Simulation summary

Calculations on B2 RuTi (Pm-3m, no. 221) with PBEsol yield an average volume per atom of 14 Å3/atom. As measured, it has a volume of 14.47 Å³/atom (diffraction).
With GFN1-xTB (tight binding), we obtain for monoclinic Al2In5N7 (C2, no. 5) (ε_biax = -1.6% in the (001) plane) an average volume per atom of 15 Å3/atom.
Calculations on orthorhombic PbCsBr2I (Amm2, no. 38) with PBEsol yield an average volume per atom of 44 Å3/atom.
With r2SCAN, we obtain for orthorhombic Ta3W2 (Fmmm, no. 69) an average volume per atom of 17 Å3/atom.
Calculations on trigonal Zr2HfN3 (P-3m1, no. 164) with PET-OMat-S (machine-learned potential) yield an average volume per atom of 12 Å3/atom.
With MACE-MPA-0 (machine-learned potential), we obtain for spinel ZnGa2O4 (Fd-3m) (+1% uniaxial strain along [111]) an average volume per atom of 11 Å3/atom.
Calculations on hexagonal BiInCo3Ag (P-6m2, no. 187) with PET-OMat-S (machine-learned potential) yield an average volume per atom of 17 Å3/atom.
With LDA, we obtain for Pb3SiS8 (R-3m) (-0.8% biaxial strain in the (0001) plane) an average volume per atom of 23 Å3/atom.
With PBEsol, we obtain for L12 NiFe3 (ε_biax = -1.2% in the (111) plane) an average volume per atom of 10 Å3/atom.
Calculations on orthorhombic PtW4Si7 (Amm2, no. 38) (at 4 GPa) with PET-MAD-S 1.6 (machine-learned potential) yield an average volume per atom of 14 Å3/atom.
Calculations on wurtzite SiC (ε_biax = +1% in the (0001) plane) with PET-OMAD-S (machine-learned potential) yield an average volume per atom of 11 Å3/atom. In the lab, unstrained SiC (P63mc) shows a volume of 10.34 Å³/atom (diffraction).
With PET-OMAD-S (machine-learned potential), we obtain for trigonal AlScN2 (P3m1, no. 156) an average volume per atom of 12 Å3/atom.